When CoPdSi2 (P2_1) is calculated with PW91, the average DOS within approximately ±0.2 eV of the Fermi level is 0.422 states/eV per atom.
When tetragonal lanthanum oxyfluoride is calculated with DFT (PBE), the crystal density is 5.899 g/cm³, the mean NN distance is 2.386 angstrom, the cell parameter a is 4.033 angstrom, the lattice parameter c is 6.018 angstrom and the mean distance between the fluorine site and the 18 closest atoms is 3.298 angstrom. In experiments on it, a = 4.091, c = 5.837 Å (tetragonal, powder, phase in 20% SrO/LaF3 catalyst, XRD). In experiments on LaOF (CaF2 type, Fm-3m), the density is 6 g/cm³ (X-ray density from lattice constants, X-ray diffraction).
When tetragonal calcium titanate (uniaxially strained by +2.25% along [100], zero transverse strain) is calculated with r2SCAN meta-GGA, the theoretical lowest direct band-gap energy E_dir is 2.608 eV. Experiment gives unstrained CaTiO3 (orthorhombic perovskite, Pnma) a smallest direct gap of 3.5 eV (Gamma-Gamma, approximate).
We ran DFT (PBEsol) on NbW3 (Cmmm) (-3% biaxial strain in the (001) plane) and found that its cell parameter a is 3.079 angstrom, its b-axis lattice constant is 4.354 angstrom, its lattice parameter c is 9.254 angstrom, its crystal density is 17.25 g/cm³, its mean NN distance is 2.666 angstrom and its minimum distance from Nb to its nearest neighbors is 2.666 angstrom.
When HfCl4 (hafnium tetrachloride) (P2/c) (under uniaxial strain of -1% in the [100] direction) is calculated with PBE+D3(BJ), the cell parameter a is 6.243 angstrom, the b-axis lattice constant is 7.412 angstrom, the lattice parameter c is 6.168 angstrom, the crystal density is 3.916 g/cm³, the mean NN distance is 2.375 angstrom and the minimum distance from Cl to its nearest neighbors is 2.308 angstrom. In experiments on HfCl4 (P2/c), a = 6.327, b = 7.377, c = 6.2 Å (diffraction, on the paper's own axes). In experiments on unstrained HfCl4 (P2/c), the density is 3.9 g/cm³.
We ran SevenNet-l3i5 (machine-learned potential) on Cu6AlGe (Pmm2) ((100) biaxial strain, ε = -1%) and found that its E_strain is 1.297 meV atom⁻¹ and its average in-plane stress (tensile positive) is -1.685 GPa.
When CoZrP2 (P4/nmm) is calculated with DFT (PBE), the average DOS within approximately ±0.2 eV of the Fermi level is 0.641 states/eV per atom.
When W3MoB8 (P3m1) (+1.6% uniaxial strain along [0001]) is calculated with MACE-MPA-0 (machine-learned potential), the E_strain is 3.531 meV atom⁻¹ and the σ_uniaxial (tensile > 0) is 7.516 GPa.